We ran r2SCAN meta-GGA on a (112̄0)-oriented hexagonal-diamond Ge surface (No. 194) (4.0 Å layer with hydrogen surface passivation) and found that its ionization energy is 5.6 eV.
We ran DFT (PBEsol) on a (112̄0)-oriented InGa₂Al₂As₅ surface (No. 160) (slab thickness = 4.1 Å) and found that its ionization energy is 5.4 eV.
When the (001) surface of stishovite (SiO2) (P42/mnm) (4.0 Å film) is calculated with PW91, the ionization energy is 7.1 eV. Experiment gives SiO2 (amorphous) an ionisation energy of 9.4 eV.
We ran r2SCAN meta-GGA on a (001)-oriented B-Ta₂O₅ surface (slab thickness = 13.4 Å) and found that its ionization energy is 8.7 eV.
When a (100)-oriented MgGeO₃ surface (No. 12) (slab thickness = 18.5 Å) is calculated with RPBE, the ionization energy is 7.6 eV.
When a sheet of SnGeS4 (P2/m) (3 layers) is calculated with PBE+D3(BJ), the ionization energy is 6.4 eV.
When a (010)-oriented marcasite-type FeP₂ surface (slab thickness = 11.2 Å) is calculated with DFT-LDA (remark: doubtful), the ionization energy is 5.4 eV.
We ran r2SCAN meta-GGA on an ultrathin sheet of BiSbTe₃ and found that its ionization energy is 5.4 eV.
When a sheet of PdPtBrCl3 is calculated with DFT-LDA (remark: doubtful), the ionization energy is 6.3 eV.
When the (11-20) surface of NaNCO (R3m) (3.5 Å film) is calculated with DFT (PBE), the ionization energy is 6.5 eV.
When a (112̄0)-oriented InGaPSb surface (No. 156) (slab thickness = 8.4 Å) is calculated with DFT (PBEsol), the ionization energy is 4.9 eV.
When a sheet of β-GaS (P63/mmc) (1 layer) is calculated with PBEsol+D3, the ionization energy is 6.2 eV. Experiment gives GaS (P63/mmc) an ionisation energy of 6.5 eV (ultraviolet photoemission in ultrahigh vacuum).
We ran r2SCAN meta-GGA on the (11-20) surface of Cd2PCl (R3m) (4.3 Å film) and found that its ionization energy is 5.8 eV.
We ran MS2 on a (110)-oriented zincblende MgO surface (slab thickness = 6.5 Å) and found that its ionization energy is 5.6 eV. Experiment gives MgO (Fm-3m) an ionisation energy of 6.7 eV (MIES).
We ran DFT (PBE) on a sheet of WMoO6 (Pmc21) (2 layers) (remark: doubtful) and found that its ionization energy is 8.6 eV.
We ran DFT (PBEsol) on a (111)-oriented Cu₂O surface (No. 224) (slab thickness = 9.8 Å) and found that its ionization energy is 4.9 eV. Experimentally, it has an ionisation energy of 5.62 eV (cuprite, simple cubic, (111) face, 300 K, photoemission with 6 eV laser light).
When a (112̄0)-oriented CsRbI₂ surface (No. 166) (slab thickness = 13.5 Å) is calculated with revPBE, the ionization energy is 4.7 eV.
We ran PBE0@PBE on the (001) surface of rutile MgF2 (P42/mnm) (9.3 Å film) and found that its ionization energy is 10.3 eV.
We ran DFT (PBE) on a (112̄0)-oriented CdZn₃S₄ surface (No. 156) (slab thickness = 5.9 Å) and found that its ionization energy is 6.2 eV.
We ran PBE+D3(BJ) on an ultrathin sheet of Sb₂SeTe₂ (No. 160) (2L) (remark: doubtful) and found that its ionization energy is 4.8 eV.
When a sheet of MoSeTe (P-3m1) (3 layers) is calculated with revTPSS (remark: doubtful), the ionization energy is 5.0 eV.
When a (110)-oriented zincblende MgSe surface (No. 216) (slab thickness = 6.3 Å) is calculated with PBEsol+D3, the ionization energy is 6.0 eV.
When a (110)-oriented zircon-type HfSiO₄ surface (slab thickness = 9.4 Å) is calculated with DFT (PBEsol), the ionization energy is 7.9 eV.
When a (100)-oriented Al₄N₃F₃ surface (No. 5) (slab thickness = 8.2 Å) is calculated with HSE06@PBE, the ionization energy is 5.9 eV.
When a (112̄0)-oriented InGaN₂ surface (No. 156) (slab thickness = 10.1 Å) is calculated with DFT (PBEsol), the ionization energy is 5.4 eV.
We ran DFT-LDA on the (010) surface of Ga3PAs2 (Imm2) (11.8 Å film) and found that its ionization energy is 5.0 eV.
When a (112̄0)-oriented wurtzite InP surface (slab thickness = 6.3 Å) is calculated with HSE06@PBE, the ionization energy is 5.9 eV. Measurements on InP (F-43m) find an ionisation energy of 5.7 eV (photoemission threshold).
When a (112̄0)-oriented CdZnTe₂ surface (No. 156) (slab thickness = 13.3 Å) is calculated with PBE0@PBE, the ionization energy is 6.1 eV.
We ran rev-vdW-DF2 on an ultrathin sheet of CrSiTe₃ (No. 148) (2L) and found that its ionization energy is 5.2 eV.
When the (100) surface of Ga4AlPAs4 (I-4m2) (6.0 Å film) is calculated with HSE06 hybrid DFT, the ionization energy is 5.5 eV.
When a (111)-oriented Na₂O surface (No. 225) (slab thickness = 16.0 Å) is calculated with DFT (PBEsol), the ionization energy is 3.1 eV.
When a (010)-oriented Sc₃InN₄ surface (No. 12) (slab thickness = 6.4 Å) is calculated with DFT (PBEsol), the ionization energy is 4.2 eV.